DFT results

Compound, Space group, Case, Functional, Remark, Result, observed
CsRbHfF6, P3m1, -, GW (G₀W₀@PBE), -, calculated lowest direct band-gap energy E_dir 10.71 eV, -
SMoO6, -, isolated sheet, PBE, doubtful, electron work function 7.97 eV, -
ordered SnSi1.5Ge0.5C2, Cm, +2% biaxial strain in the (001) plane, PBEsol, -, volume 14.8 Å^3/atom, -
NiFe, Pm-3m, -, RPBE, -, magnetic moment per atom 1.79 μB per atom, "Fe0.5Ni0.5 (alloy, Fm-3m): saturation moment per atom = 1.69 μB (experimental value quoted from Swartzendruber et al.)"
beta-Ge3N4, P63/m, "-1.5% biaxial strain in the (0001) plane, other dimensions held", PBE, -, avg. NN distance r_NN 1.842 angstrom; shortest center-to-vertex distance in the N coordination polyhedron 1.837 angstrom; maximum first-shell N–neighbour separation r_max 1.852 angstrom, -
ordered Ba0.5Sr0.5TiO3, Cm, +0.8% biaxial strain in the (010) plane, MACE-MPA-0 (machine-learned potential), -, energy relative to the unstrained structure 1.258 meV/atom; average in-plane stress (tensile positive) 1.915 GPa, -
PtSSe, -, isolated sheet, rSCAN, doubtful, IP 6.71 eV, -
Ga2NP, P3m1, -, revTPSS, -, D(E) averaged from about 0.2 eV below to about 0.2 eV above E_F 0.084 states/eV per atom, -
DyFeCo4, P-6m2, +0.5% biaxial strain in the (0001) plane, SevenNet-l3i5 (machine-learned potential), -, energy relative to the unstrained structure 0.405 meV/atom; average in-plane stress (tensile positive) 0.930 GPa, -
ordered InP0.875As0.125, Fmm2, +2% biaxial strain in the (001) plane, PBEsol, -, maximum first-shell In–neighbour separation r_max 2.636 angstrom; ε_⊥ (normal to the (001) plane) -2.270 %, -
m-zirconia, -, -, PBEsol, -, volume 11.6 Å^3/atom, "volume = 11.73 Å³/atom (298 K, diffraction)"
HfGeSi, C2/c, -, PET-OMat-S (machine-learned potential), -, ΔE_f -0.45 eV atom⁻¹, -
In3GaAs4, P-43m, on the lattice of In3GaP4, PBEsol, -, softest optical mode frequency at q = 0 (negative if unstable) 16.67 1/cm, -
TaSe2, P63/mmc, -, LDA, -, D(E) averaged from about 0.2 eV below to about 0.2 eV above E_F 0.823 states/eV per atom, -
Si4GeCSn2, Cm, -, LDA, -, D(E) averaged from about 0.2 eV below to about 0.2 eV above E_F 0.092 states/eV per atom, -
Co2MoVSb4, P-6m2, -, PW91, -, ΔE_f 0.16 eV atom⁻¹, -